Simulation summary

[DFT (PBEsol)] RuIrSi2 in P21, no. 4: average nearest-neighbor distance at the 13-coordinate Ir site = 2.693 Å
[PET-OMat-S (machine-learned potential)] TaIrCo2 in P4/mmm, no. 123, strained +2.25% in shear between [110] and [001]: softest optical mode frequency at q = 0 (negative if unstable) = 118.8 cm⁻¹
[DFT (PBEsol)] TiSnS2Se2, sheet, on the lattice of HfSnS2Se2: DOS near EF (about ±0.2 eV) = 0.287 states/eV per atom
[PET-OMat-S (machine-learned potential)] CoPtAl2 in Pmc21: B0 = 148 GPa
[r²SCAN+rVV10] CdCuO2 in P4/nmm, no. 129: E_f = -0.68 eV per atom
[rev-vdW-DF2] GeSb2SeTe3 in Cm, -1% biaxial strain in the (010) plane: mean atomic volume = 29.5 Å3/atom
[r2SCAN meta-GGA] CsInI4 in Cmmm, no. 65: computed direct band gap = 1.453 eV
[DFT-LDA] MgSiAs2O8 in Amm2, no. 38, -2% strain applied along the [010] axis: computed direct band gap = 2.441 eV
[rev-vdW-DF2] Fe in Fm-3m (remark: doubtful): mean atomic volume = 10.1 Å3/atom [expt.: volume = 11.58 Å³/atom (diffraction)]
[r2SCAN meta-GGA] Au2In in P63/mmc, on the lattice of Cu2In: computed electronic band gap = 0.00 eV
[DFT (PBE)] RuCo2Ni2Si10 in R3m, no. 160, -1.5% strain applied along the [1-100] axis: DOS near EF (about ±0.4 eV) = 0.266 states/eV per atom
[DFT (PBE)] PtPd2 in Cmmm, no. 65: mean atomic volume = 15.4 Å3/atom
[DFT (PBE)] SnCu in P4/mmm, no. 123, using the AlCu cell parameters: single-crystal elastic constant C13 = 283.4 GPa, single-crystal elastic constant C33 = 356.3 GPa, single-crystal elastic constant C44 = 38.79 GPa
[MACE-MPA-0+D3(BJ) (machine-learned potential)] NaBiZr2O6 in P4/mmm, no. 123: softest optical mode frequency at q = 0 (negative if unstable) = -174.2 cm⁻¹
[DFT (PBE)] PdHg2Zn in Pmm2, no. 25, biaxial ε∥ = +3%, (001) plane: mean atomic volume = 18.9 Å3/atom
[PBE+U] Li3AuCr2O6 in C2/m, no. 12: net magnetization = 0.00 μ_B/atom